Simulation summary

alpha-NbO2 in I41/a by HSE => ΔH$_{f}$ -2.65 eV atom⁻¹; vs experiment: formation enthalpy -795.3 kJ/mol (α, 298 K)
AgBa$_{2}$GaO$_{4}$ in P4/mmm by GGA-PBEsol => volume 16.1 A^3/atom
Al$_{2}$O$_{7}$Ti$_{2}$ in C2/c, under uniaxial strain of +0.75% in the [001] direction by rigid-ion Morse (force field) => E$_{strained}$ − E$_{unstrained}$ 0.321 meV atom⁻¹, σ (uniaxial, tension positive) 1.186 GPa
SrZnO2 in R-3m, -2% biaxial strain in the (10-10) plane by HSE => volume 18.6 A^3/atom; vs experiment: unstrained SrZnO2 (Pnma): volume 13.90 Å³/atom (diffraction)
Ba$_{2}$O$_{2}$S$_{2}$Ti in P2$_{1}$/m by SOGGA (remark: doubtful: it includes the strain energy of another functional's geometry) => ΔH$_{f}$ -2.48 eV atom⁻¹
magnesium orthotitanate (Mg$_{2}$TiO$_{4}$) in P4$_{3}$22 by r²SCAN => theoretical minimum direct band gap 3.953 eV
MnTaNb in P3m1 by HSE (remark: doubtful: it includes the strain energy of another functional's geometry) => ΔH$_{f}$ 0.66 eV atom⁻¹
PtS$_{3}$Se$_{3}$Sn$_{2}$ in P3m1, biaxial ε$_{∥}$ = -0.8%, (0001) plane by HSE06+D3 => a-axis length 3.657 Å, unit-cell edge length c 17.90 Å, calculated density 6.131 g/cc, average nearest-neighbor distance 2.540 Å, shortest center-to-vertex distance in the Se coordination polyhedron 2.475 Å, d$_{max}$ from Se to its first coordination shell 2.656 Å
Co$_{3}$Mn$_{3}$Ni$_{2}$ in Immm by HSE (remark: doubtful: the cell isn't fully relaxed) => average DOS within approximately ±0.2 eV of the Fermi level 0.301 states/eV per atom, spin polarisation of the electronic states near the Fermi level -29.12 %, largest local spin magnetic moment μ$_{spin}$ 3.890 μB
Sn2Pb2SeTe3 in Cmmm by PET-OMAD-S (machine-learned potential) => lowest zone-center optical phonon frequency (negative if imaginary) -54.40 1/cm
AsCu$_{3}$S$_{4}$ in P$\bar{4}$3m, biaxial ε$_{∥}$ = -1.6%, (001) plane by HSE => theoretical E$_{gap}$ 0.00 eV; vs experiment: unstrained AsCu3S4 (phase not stated): band gap 1.24 eV (298 K)
Au$_{2}$Ga$_{2}$Ni$_{3}$ in C2/m, fixed Pd$_{3}$Au$_{2}$Ga$_{2}$ cell by r²SCAN => average DOS within approximately ±0.2 eV of the Fermi level 0.605 states/eV per atom, Hill-averaged shear modulus G$_{H}$ 10.00 GPa, E$_{VRH}$ 28.51 GPa, Poisson's ratio (Voigt–Reuss–Hill average) 0.425, v$_{L}$ (polycrystal) 2.711 km s⁻¹, speed of sound (shear waves, polycrystal) 0.977 km s⁻¹